DFT results

## tetragonal Ca2MnAsCl3 (space group P4/mmm)
PBE results
calculated minimum direct band gap: 1.44 eV

## monoclinic yttrium oxyhydroxide (space group Pm)
r²SCAN+rVV10, averaged at 300 K results
average hole effective mass: 1.63 m_0

## orthorhombic Sc2CuAl3 (space group Cmcm)
r²SCAN results
V/N: 17 Å³ per atom

## monoclinic Sr2Mn2As2O (space group P21/m)
r²SCAN results
net magnetic moment μ: 0.0 μB per atom

## tetragonal TiOsP (space group P4/nmm)
r²SCAN+rVV10 results
formation energy: -0.7 eV atom⁻¹

## orthorhombic LiFeF4 (space group Pnc2)
r²SCAN results
formation energy: -2.8 eV atom⁻¹

## trigonal cesium aluminum molybdate (space group P-3)
r²SCAN results
V/N: 18 Å³ per atom
experimental value: CsAlMo2O8 (P-3m1): volume = 17.87 Å³/atom (diffraction)

## Sm3O4Br (space group Cmcm)
PBE results
remark: 4f levels left out
calculated minimum direct band gap: 3.97 eV

## trigonal K2AgCrCl6 (space group P-3m1)
r²SCAN+U+rVV10 results
V/N: 26 Å³ per atom

## KFeGeO4 (space group P321)
r²SCAN+U results
V/N: 17 Å³ per atom

## trigonal Fe2Mo3N6 (space group P-31m)
r²SCAN results
formation energy: -0.3 eV atom⁻¹

## tetragonal NaSiB5 (space group P4mm)
r²SCAN+rVV10 results
formation energy: 0.0 eV atom⁻¹

## RbCr2NS2 (space group P4/mmm)
r²SCAN results
formation energy: -1.0 eV atom⁻¹

## rhombohedral Ti3B2N2 (space group R-3m)
PBE results
modulus of rigidity: 213 GPa
Young's modulus: 503 GPa

## monoclinic Sr2MnCrO6 (space group Cm)
r²SCAN+U results
formation energy: -2.6 eV atom⁻¹

## triclinic BeSbF5 (space group P-1)
r²SCAN+rVV10 results
V/N: 13 Å³ per atom